DFT results

compound, symmetry, system, method, remark, result, observed
CdHgTe2, R3m, "Al(Hg), 1 in 7", DFT (PBE), -, a-axis lattice constant 4.689 Å; lattice constant c 22.93 Å; mean dopant-site bond length (CN = 4) 2.686 Å; change in cell volume per atom -0.596 %, -
AlInN2(100), Pna21, 8.6 Å film, DFT (PBE), doubtful: it includes the strain energy of another functional's geometry, γ_surf 1.62 J/m2, -
yttrium niobate, P21, -, DFT (PBE), -, mean atomic volume 12.3 A^3/atom, YNbO4 (C2/c): volume 12.22 Å³/atom (diffraction)
Al2As3In3P2(11-20), R3m, 6.2 Å film, HSE06 hybrid DFT, -, calculated band gap Eg 1.20 eV, -
GeIrPtSi(010), P21/m, 3.6 Å film, DFT-LDA, -, work function Φ 4.81 eV, -
calcite-type FeBO3, R-3c, "neutral O interstitial, 40-atom cell", r2SCAN meta-GGA, -, calculated largest energy gap near the Fermi level 1.674 eV; calculated occupied-unoccupied gap 1.674 eV, -
germania, -, "film with its surfaces parallel to the (101) planes, about 7 Å thick", LAK, -, ionization potential 7.92 eV, -
rock-salt TiN, Fm-3m, "(001) surface, 4.2 Å film", RPBE, doubtful: it includes the strain energy of another functional's geometry, γ_surf 1.02 J/m2, -
BiBr6Sb, C2, "2D slab, 2 layers", PBE+D3(BJ), -, ionization potential 6.68 eV, -
Mo2W(110), I4/mmm, 8.9 Å film, optB88-vdW, -, work function Φ 5.01 eV, -
Sb2SnTe4, R-3m, "P(Te) (3-fold site), 6.25% P", r2SCAN meta-GGA, -, calculated largest energy gap near the Fermi level 0.337 eV; calculated occupied-unoccupied gap 0.000 eV, -
Ge6SiSn5, P3m1, "V(Ge)[0] (site 4 of 6), 36-atom cell", RPBE, -, total spin moment ms of the cell 0.005 μB; largest atomic spin magnetic moment 0.000 μB, -
CN2NbTa2(010), Amm2, 13.7 Å film, r2SCAN meta-GGA, -, γ_surf 3.36 J/m2, -
Cd2S2SeZn(100), Imm2, 4.1 Å film, HSE06 hybrid DFT, -, ionization potential 6.49 eV, -
PtBi2, I4/mmm, "(100) surface, 5.1 Å film", DFT (PBE), -, average distance from each atom to its closest neighbor 2.890 Å; slab thickness between the outermost nuclei 3.004 Å; shortest interatomic distance 2.836 Å, -
Bi5SbTe9, Cm, "2D slab, 2 layers", PBE0@PBE, -, calculated band gap Eg 1.44 eV, -
δ′-NbN, P63/mmc, "Ti substituting for Nb, 5.56% Ti", DFT (PBEsol), -, mean density of states in a window of roughly ±0.4 eV centred on EF 0.247 states/eV per atom, -
Al3Cu3Ru4(100), C2/m, 14.5 Å film, r2SCAN meta-GGA, -, mean density of states in a window of roughly ±0.2 eV centred on EF 0.713 states/eV per atom, -
Sb2SeTe2, -, "2D slab, under +1.2% of biaxial strain in its plane", DFT (PBE), -, a-axis lattice constant 4.283 Å; separation of the outermost nuclei along the surface normal 7.018 Å, -
rocksalt lead(II) selenide, -, -, PET-OMAD-S (machine-learned potential), -, maximum phonon frequency at Γ (simulation cell) 74.34 1/cm, -
As2BaNi2(001), C2/m, 11.7 Å film, optB88-vdW, -, mean density of states in a window of roughly ±0.2 eV centred on EF 0.705 states/eV per atom, -
Ca2O6RuSc, R-3, -, HSE03, -, net magnetic moment μ 0.30 μ_B/atom, -
GeSi2Sn, R3m, "Mg(Sn), 1 in 7", PET-OMAD-S (machine-learned potential), -, ΔE_sub 1.29 eV, -
AlInO3, R3c, -, HSE06@PBE, -, calculated direct band gap 4.084 eV, -